- BiTe2 in P-1: rVV10 lowest optical phonon frequency at Γ (imaginary shown as negative) 23.24 1/cm
- Fe3Ge in Fm-3m, +2% biaxial strain in the (110) plane: r2SCAN+rVV10 net magnetic moment μ 1.84 μ_B/atom [experiment: unstrained Fe3Ge (Fm-3m): saturation moment per atom = 1.323 μB (saturation magnetisation)]
- Y3InS6 in R3: evGW@r2SCAN computed electronic band gap 3.56 eV
- KScTe2 in P63/mmc: PBEsol Θ_D (elastic) 217.2 K
- LaPd₂Au in No. 166: PET-OMAD-S (machine-learned potential) mean atomic volume 21.2 Å^3/atom
- gallium bismuthide (GaBi) in No. 129: PBEsol (remark: doubtful) DOS within ~0.4 eV of E_F 0.344 states/eV per atom
- AlPS₃Se in No. 1, (001) plane strained biaxially by +0.8%: PBEsol0 computed electronic band gap 3.75 eV
- Ta₂Nb in No. 139: r2SCAN lowest optical phonon frequency at Γ (imaginary shown as negative) 132.2 1/cm